Calculated properties

Within r2SCAN, Mg3In (I4/mmm) is found to have an elastic tensor component C11 of 74.8 GPa, an elastic tensor component C12 of 28.3 GPa, an elastic tensor component C13 of 31.4 GPa, an elastic tensor component C33 of 65.8 GPa, an elastic tensor component C44 of 20.5 GPa and an elastic tensor component C66 of 22.7 GPa.
Within r2SCAN, the 193Ir Mössbauer resonance in Hf3VIr12 (P4/mmm) is found to have an average isomer shift relative to Ir metal of 0.58 mm/s.
Within HSE06, In3AsS2 (Immm) is found to have a theoretical bandgap of 0.0 eV.
Within r2SCAN, Ca4Ir (I41/amd) (remark: metallic, and in good metals electrons carry most of the heat) is found to have a bulk modulus divided by modulus of rigidity of 1.63, a speed of longitudinal sound waves of 3.93 km/s, a transverse wave speed c_T of 2.28 km/s, a Debye sound velocity v_D of 2.53 km/s, a Debye temperature of 234 K and a κ_min of 0.45 W/m·K.
Within r2SCAN, GeSe (R-3m) is found to have a r²SCAN bandgap excluding SOC of 0.13 eV. Measurements on GeSe (Pnma) find a band gap of 1.13 eV (single crystal, room-temperature absorption).
BaScP (P4/nmm) was studied in r2SCAN+rVV10, where its abs(C_Q) for Sc equals 0.765 MHz, its Sc NQR frequency ν_NQR (highest line) equals 0.164 MHz, its V_zz(P) equals 1.31 ×10²¹ V/m² and its P-site field-gradient asymmetry parameter equals 0.00.
In2HfS3 (P21/m) was studied in r2SCAN+rVV10, where its modulus of elasticity in shear equals 14.6 GPa, its Young's modulus equals 37.2 GPa, its Poisson's ratio ν equals 0.27, its D_calc equals 5.76 g cm⁻³, its bulk modulus equals 24.6 GPa and its A^U equals 3.1.
Within r2SCAN shifted to the HSE06 gap, RaMnPoO6 (P312) is found to have an absorption threshold for vertical transitions at α = 1 μm⁻¹ of 3.16 eV, a theoretical E_onset − E_g of 0.24 eV, an absorption threshold for vertical transitions at α = 10 μm⁻¹ of 3.68 eV, a 589 nm absorption coefficient due to k-conserving transitions of 0.00 per μm and an ideal solar cell efficiency for a 0.5 μm thick absorber with direct absorption only of 3.3 %.
Within HSE06, C24H30B2N2O2 (P-1) is found to have a theoretical lowest direct bandgap of 2.41 eV and a theoretical electronic band gap E_g with SOC included of 2.41 eV.
Tb2Ni2Sn (P4/mbm) was studied in r2SCAN, where its Tb 5d partial density of states at the Fermi level per eV per Tb atom equals 0.56, its Ni 3d partial density of states at the Fermi level per eV per Ni atom equals 0.38, its Sn 5s partial density of states at the Fermi level per eV per Sn atom equals 0.028 and its Sn 5p partial density of states at the Fermi level per eV per Sn atom equals 0.38.
α-GdB3O6 was studied in r2SCAN, where its bulk modulus B equals 133 GPa.
Within r2SCAN+rVV10, As8Te9 (R-3m) is found to have a real part of the dielectric constant at a wavelength of 633 nm of -19 and an imaginary part of the relative permittivity at 633 nm of 63.
SrPb2NpO6 (R3) was studied in r2SCAN, where its electron effective mass m_n* (density of states) equals 18 mₑ, its electron effective density of states (Nc) at 300 K equals 1.9e+21 cm⁻³, its CB1–CB2 separation within the CBM spin channel equals 0.00 eV, its absolute energy difference between the majority- and minority-spin conduction band edges equals 0.10 eV, its hole density-of-states effective mass equals 18 mₑ and its effective density of states for holes at T = 300 K equals 1.9e+21 cm⁻³.
Within r2SCAN+rVV10, C24H20Cd2Cl2N12O2 (P-1) is found to have a formation enthalpy of -0.1 eV atom⁻¹.
SrPdO3 (P63mc) was studied in r2SCAN, where its electron effective mass in the ab plane equals 3.7 mₑ and its effective mass of electrons along the crystallographic c axis equals 1.4 mₑ.
Mg3PtAu2Ga3 (P-62m) was studied in r2SCAN, where its spectral extent of optical hyperbolicity equals 0.00 eV and its mean imaginary part of the interband dielectric function from 800 to 2500 nm equals 55.